Calculated properties

| crystal | symmetry | system | method | remark | result | measured |
|---|---|---|---|---|---|---|
| Sb4SeTe5 | P1 | - | r2SCAN+D3(BJ) | - | unit-cell edge length a 4.237 Å; length of lattice vector b 7.338 Å; unit-cell parameter c 10.51 Å; calculated density 6.290 g cm⁻³; average nearest-neighbor distance 2.953 Å; shortest center-to-vertex distance in the Sb coordination polyhedron 2.759 Å | - |
| ZrTiSi4 | F222 | +0.8% biaxial strain in the (001) plane | PBE | - | unit-cell edge length a 5.007 Å; length of lattice vector b 8.560 Å; unit-cell parameter c 8.790 Å; calculated density 4.433 g cm⁻³; average nearest-neighbor distance 2.611 Å; shortest center-to-vertex distance in the Si coordination polyhedron 2.592 Å | - |
| Ge2NPO | Cc, monoclinic | biaxially strained by +2.4% in the (001) plane | PBEsol | - | unit-cell edge length a 9.722 Å; length of lattice vector b 6.347 Å; unit-cell parameter c 5.581 Å; calculated density 4.005 g cm⁻³; average nearest-neighbor distance 1.908 Å; shortest center-to-vertex distance in the P coordination polyhedron 2.288 Å | - |
| CoRuSi4 | R-3m, rhombohedral | under 2.5 GPa | PBEsol | - | unit-cell edge length a 3.722 Å; unit-cell parameter c 20.16 Å; calculated density 5.609 g cm⁻³; average nearest-neighbor distance 2.293 Å; shortest center-to-vertex distance in the Co coordination polyhedron 2.241 Å; maximum first-shell bond length around cobalt 2.305 Å | - |
| NbO2 (niobium dioxide) | I41/amd, tetragonal | biaxially strained by -1.5% in the (001) plane | PBEsol | - | unit-cell edge length a 3.942 Å; unit-cell parameter c 8.751 Å; calculated density 6.101 g cm⁻³; average nearest-neighbor distance 1.971 Å; shortest center-to-vertex distance in the Nb coordination polyhedron 1.971 Å; maximum first-shell bond length around niobium 2.150 Å | unstrained NbO2 (I41/a): density 5.9 g/cm³ (X-ray) |
| Mo2N (dimolybdenum nitride) | I41/amd, tetragonal | biaxially strained by +3.6% in the (001) plane | PBEsol | - | unit-cell edge length a 4.368 Å; unit-cell parameter c 7.676 Å; calculated density 9.340 g cm⁻³; average nearest-neighbor distance 2.044 Å; shortest center-to-vertex distance in the Mo coordination polyhedron 2.044 Å; maximum first-shell bond length around molybdenum 2.187 Å | unstrained Mo2N (tetragonal, I41/amd): a = 4.21, c = 8.06 Å; unstrained Mo2N (β, tetragonal, I41/amd): density 9.3 g/cm³ |
| Ga4InSb5 | R3m, rhombohedral | - | PBE | - | unit-cell edge length a 4.454 Å; unit-cell parameter c 54.62 Å; calculated density 5.321 g cm⁻³; average nearest-neighbor distance 2.705 Å | - |
| Lu2Co2In | P4/mbm | - | PBE | - | unit-cell edge length a 6.988 Å; unit-cell parameter c 3.870 Å | - |
| NbLaSr2O6 | Pmm2, orthorhombic | biaxially strained by +3% in the (001) plane | PBEsol | - | unit-cell edge length a 4.113 Å; length of lattice vector b 8.067 Å; unit-cell parameter c 5.229 Å; calculated density 4.815 g cm⁻³; average nearest-neighbor distance 2.097 Å; shortest center-to-vertex distance in the O coordination polyhedron 1.819 Å | - |
| SnZrPb2O6 | I4/m, tetragonal | under 8 GPa | PBEsol | - | unit-cell edge length a 5.651 Å; unit-cell parameter c 8.206 Å; calculated density 9.128 g cm⁻³; average nearest-neighbor distance 2.147 Å; shortest center-to-vertex distance in the O coordination polyhedron 2.033 Å; maximum first-shell bond length around oxygen 2.060 Å | - |
| In2NTe | R-3m | - | PBE | - | unit-cell edge length a 3.792 Å; unit-cell parameter c 20.11 Å; calculated density 7.383 g cm⁻³; average nearest-neighbor distance 2.644 Å | - |
| Mo3WO8 | P-6m2, hexagonal | -2% axial strain in the [1-100] direction | rev-vdW-DF2 | - | unit-cell edge length a 2.784 Å; unit-cell parameter c 20.05 Å; calculated density 7.298 g cm⁻³; average nearest-neighbor distance 2.021 Å; shortest center-to-vertex distance in the W coordination polyhedron 2.029 Å; maximum first-shell bond length around tungsten 2.049 Å | - |
| Ga2Pt4MnRe | R-3m, rhombohedral | under 1.5 GPa | PBEsol | doubtful: the cell may not be fully relaxed | unit-cell edge length a 4.305 Å; unit-cell parameter c 21.91 Å; calculated density 16.45 g cm⁻³; average nearest-neighbor distance 2.575 Å; shortest center-to-vertex distance in the Ga coordination polyhedron 2.545 Å; maximum first-shell bond length around gallium 3.166 Å | - |
| beta-quartz silica | - | -0.5% axial strain in the [0001] direction | r2SCAN | - | unit-cell edge length a 5.073 Å; unit-cell parameter c 5.516 Å; calculated density 2.435 g cm⁻³; average nearest-neighbor distance 1.608 Å; shortest center-to-vertex distance in the O coordination polyhedron 1.608 Å; maximum first-shell bond length around oxygen 1.608 Å | unstrained SiO2 (high-temperature quartz, P6222): density 2.52 g/cm³ (high-temperature form); unstrained SiO2 (β-quartz, P6222): a = 5.01, c = 5.446 Å |
| Ni2PAsS2 | P21, monoclinic | - | PBE | - | unit-cell edge length a 5.629 Å; length of lattice vector b 5.632 Å; unit-cell parameter c 5.636 Å; calculated density 5.342 g cm⁻³; average nearest-neighbor distance 2.262 Å; angle β between the conventional lattice vectors a and c 90.20 ° | - |
| Zn3SeTe2 | C222, orthorhombic | - | r2SCAN | - | unit-cell edge length a 4.249 Å; length of lattice vector b 7.174 Å; unit-cell parameter c 9.495 Å; calculated density 6.084 g cm⁻³; average nearest-neighbor distance 2.603 Å | - |
| NiRuGe4 | R-3m, rhombohedral | biaxially strained by +3% in the (11-20) plane | PBEsol | - | unit-cell edge length a 4.103 Å; unit-cell parameter c 20.72 Å; calculated density 7.719 g cm⁻³; average nearest-neighbor distance 2.476 Å; shortest center-to-vertex distance in the Ni coordination polyhedron 2.459 Å; maximum first-shell bond length around nickel 2.534 Å | - |
| Sc2InN3 | C2/m | C2/m order with 44% unlike pairs | PBEsol | - | unit-cell edge length a 10.56 Å; length of lattice vector b 3.221 Å; unit-cell parameter c 9.077 Å; calculated density 5.859 g cm⁻³; average nearest-neighbor distance 2.230 Å; angle β between the conventional lattice vectors a and c 115.0 ° | - |
| cubic spinel zinc indate | - | - | PBE | - | unit-cell edge length a 9.044 Å; calculated density 6.448 g cm⁻³; average nearest-neighbor distance 2.097 Å | - |
| rutile molybdenum dioxide | - | - | PBEsol | - | unit-cell edge length a 4.620 Å; unit-cell parameter c 3.162 Å; calculated density 6.296 g cm⁻³; average nearest-neighbor distance 1.992 Å | a = 4.847, c = 2.814 Å (diffraction); MoO2 (P21/c): density 6.47 g/cm³ (given as specific gravity) |
| Al3Cu3Ni2 | C2/m, monoclinic | biaxially strained by -1.5% in the (010) plane | r2SCAN | - | unit-cell edge length a 8.430 Å; length of lattice vector b 3.998 Å; calculated density 6.736 g cm⁻³; average nearest-neighbor distance 2.392 Å; shortest center-to-vertex distance in the Ni coordination polyhedron 2.379 Å | - |
| PtNiAsI | P3m1, trigonal | under 6 GPa | PBE | - | unit-cell edge length a 3.776 Å; unit-cell parameter c 6.073 Å; calculated density 10.09 g cm⁻³; average nearest-neighbor distance 2.543 Å; shortest center-to-vertex distance in the I coordination polyhedron 2.657 Å; maximum first-shell bond length around iodine 2.657 Å | - |
| CrKCsF5 | Cmcm, orthorhombic | - | PBE+U | - | unit-cell edge length a 6.162 Å; length of lattice vector b 15.10 Å; unit-cell parameter c 6.532 Å | - |
| Nb2CaBaO6 | P4/mmm, tetragonal | biaxially strained by -4.5% in the (001) plane | PBEsol | - | unit-cell edge length a 3.846 Å; unit-cell parameter c 8.263 Å; calculated density 6.238 g cm⁻³; average nearest-neighbor distance 2.111 Å; shortest center-to-vertex distance in the Ca coordination polyhedron 2.720 Å; maximum first-shell bond length around calcium 2.761 Å | - |
| CuAl | P-6m2, hexagonal | +1% axial strain in the [1-100] direction | PBE | - | unit-cell edge length a 2.814 Å; unit-cell parameter c 4.059 Å; calculated density 5.443 g cm⁻³; average nearest-neighbor distance 2.593 Å; shortest center-to-vertex distance in the Al coordination polyhedron 2.593 Å; maximum first-shell bond length around aluminum 2.814 Å | unstrained CuAl (body-centered orthorhombic): density 5.13 g/cm³ |
| MoWS2Se2 | - | atomically thin sheet | PBE | - | unit-cell edge length a 3.248 Å; length of lattice vector b 5.626 Å; average nearest-neighbor distance 2.458 Å; thickness between the outermost atoms 3.383 Å; shortest center-to-vertex distance in the S coordination polyhedron 2.417 Å; maximum first-shell bond length around sulfur 2.422 Å | - |
| InHg | R-3m, rhombohedral | - | r2SCAN | doubtful: the k-mesh, or the interpolation on it, may be too coarse | unit-cell edge length a 3.688 Å; unit-cell parameter c 13.07 Å; calculated density 10.21 g cm⁻³; average nearest-neighbor distance 3.046 Å; shortest center-to-vertex distance in the Hg coordination polyhedron 3.046 Å; maximum first-shell bond length around mercury 3.046 Å | a = 3.576, c = 13.068 Å (diffraction) |
| YFe6Ge6 | Cmcm | - | PBE | - | unit-cell edge length a 8.169 Å; length of lattice vector b 17.70 Å; unit-cell parameter c 5.115 Å | a = 8.113, b = 17.666, c = 5.117 Å (single crystal, 250 K, single-crystal X-ray diffraction, on the paper's own axes) |
| AgLiGeS3 | P21, monoclinic | biaxially strained by -1% in the (001) plane | PBE | - | unit-cell edge length a 6.762 Å; length of lattice vector b 6.309 Å; unit-cell parameter c 6.942 Å; calculated density 3.629 g cm⁻³; average nearest-neighbor distance 2.301 Å; shortest center-to-vertex distance in the Li coordination polyhedron 2.405 Å | - |
| AlGa5Sb6 | Cm, monoclinic | - | PBEsol | - | unit-cell edge length a 14.36 Å; length of lattice vector b 4.333 Å; unit-cell parameter c 12.23 Å; calculated density 5.336 g cm⁻³; average nearest-neighbor distance 2.648 Å; angle β between the conventional lattice vectors a and c 115.2 ° | - |
| Al5Co | P2/m, monoclinic | biaxially strained by +1% in the (001) plane | PBE | - | unit-cell edge length a 4.808 Å; length of lattice vector b 2.867 Å; unit-cell parameter c 6.462 Å; calculated density 3.615 g cm⁻³; average nearest-neighbor distance 2.607 Å; shortest center-to-vertex distance in the Co coordination polyhedron 2.554 Å | - |
| β-gallium oxide | - | biaxially strained by +3% in the (100) plane | PBEsol | - | unit-cell edge length a 11.91 Å; length of lattice vector b 3.142 Å; unit-cell parameter c 5.988 Å; calculated density 5.754 g cm⁻³; average nearest-neighbor distance 1.875 Å; shortest center-to-vertex distance in the Ga coordination polyhedron 1.856 Å | Ga2O3 (C2/m): a = 4.982, c = 13.433 Å (298 K, on the paper's own axes); unstrained Ga2O3 (beta, C2/m): density 5.88 g/cm³ |